Computed values

Ni₂Cs₃F₁₀ (space group Pmmm) / r2SCAN+U / average volume per atom 22.5 A^3/atom
rocksalt-derived NbMg₂N₃ (space group C2/m), compare: structure / PBEsol / DFT energy gap at the PBEsol level 0.82 eV
Co₄Ni₃O₉ (space group Imm2) / r2SCAN+U / theoretical density 6.03 g/cc / E_hull (compound itself excluded from the hull) 118 meV per atom
TaTiEuO₆ (space group P312) / PBEsol / energy to promote an f electron to empty band states (Hubbard-I limit) 8.3 eV
Fe₂NaO₃ (space group Cm) / r2SCAN+U / maximum magnetic moment on an individual atom 3.73 μ_B / magnetization 0.00 T / absolute DOS spin polarization at EF 0.0 %
AgZr₂ (space group I4/mmm) / r2SCAN / theoretical density 7.55 g/cc / E_hull (compound itself excluded from the hull) -16 meV per atom / cohesion energy 4.85 eV atom⁻¹ / N(EF) 0.53 per eV per atom
EuF2 (space group Fm-3m) / HSE06 / Eg^HSE06 2.45 eV
Co2HfSi (space group Pnma) / r2SCAN+rVV10 / theoretical density 10.27 g/cc / E_hull (compound itself excluded from the hull) 113 meV per atom / cohesion energy 5.92 eV atom⁻¹ / N(EF) 0.65 per eV per atom
LuPrO₃ (space group Cmcm), gap: HSE06, wavelength: 589, thickness: 500 / an independent-particle absorption spectrum (PBE, shifted to HSE06's gap) (remark: 4f levels left out) / computed blueshift of the optical absorption onset from the electronic band gap 0.84 eV / variation of the optical absorption onset with polarisation 0.05 eV / abs. coeff. (589 nm) 0.00 per μm / photovoltaic efficiency limit for an absorber thickness of 500 nm 0.0 % / real part of the complex refractive index at 589 nm 2.16 / birefringence value (Δn) at λ = 589 nm 0.101
Mn₂CaGe₂ (space group I4/mmm) / r2SCAN / maximum magnetic moment on an individual atom 3.68 μ_B / magnetization 0.00 T / absolute DOS spin polarization at EF 0.0 % / energy of the lowest non-ferromagnetic order relative to the ferromagnetic state -186 meV per magnetic atom; vs measured: ordered moment 2.67 μB (for Mn, 2 K, neutron powder diffraction)
LiBeN (space group R3m) / r2SCAN+rVV10 / bulk modulus B0 117 GPa
Be₄Y₂O₇ (space group P-4) / r2SCAN / shear modulus 83 GPa / Young's modulus (Y) 210 GPa
Th₂BaPN₅ (space group I4/mcm) / r2SCAN / average volume per atom 14.6 A^3/atom
Os₂ThSi₂ (space group I4/mmm) / r2SCAN / formation energy -0.82 eV atom⁻¹
Ba₃Li₂C₆S₄ (space group R-3m) / HSE06 / computed electronic band gap 0.26 eV
Co₄Ba₁₁O₂₀ (space group P422) / r2SCAN+U / average volume per atom 17.9 A^3/atom
AlRb₃Sb₂ (space group Ibam) / r2SCAN+rVV10 / total magnetic moment per atom 0.00 μB per atom
chalcopyrite copper gallium diselenide (space group I-42d) / a Pourbaix diagram (r2SCAN, with tabulated energies of ions and oxides) / maximum percentage of non-O, non-H atoms lost to dissolution or gas evolution at pH 1 from −0.7 to 0.7 V 100 % / Pilling–Bedworth ratio for the O-containing solids formed at the material's least stable point from −0.7 to 0.7 V at pH 1 0.0 / largest thermodynamic driving force for aqueous decomposition at pH 1 over the −0.7 to 0.7 V potential window 0.70 eV atom⁻¹
cesium fluorosilicate (Cs₂SiF₆) (space group Fm-3m) / PBE / theoretical density 3.60 g/cc / E_hull (compound itself excluded from the hull) -82 meV per atom / cohesion energy 4.60 eV atom⁻¹
silver molybdate (Ag₂MoO₄) (space group Fddd) / PBE / average volume per atom 18.2 A^3/atom; vs measured: Ag2MoO4 (Fd-3m): volume 14.45 Å³/atom (298 K, diffraction)
GaIrLu (space group Pnma), non-spin-polarized / r2SCAN / theoretical density 13.35 g/cc / cohesion energy 5.72 eV atom⁻¹ / N(EF) 0.484 per eV per atom
polydymite (trinickel tetrasulfide) / r2SCAN / bulk modulus B0 101 GPa
ZnRb₄O₃ (space group C2/c) / PBE / average volume per atom 24.1 A^3/atom
NpUCl₈ (space group I-4) / r2SCAN+U / maximum magnetic moment on an individual atom 2.90 μ_B / magnetization 0.23 T / energy of the lowest non-ferromagnetic order relative to the ferromagnetic state 1 meV per magnetic atom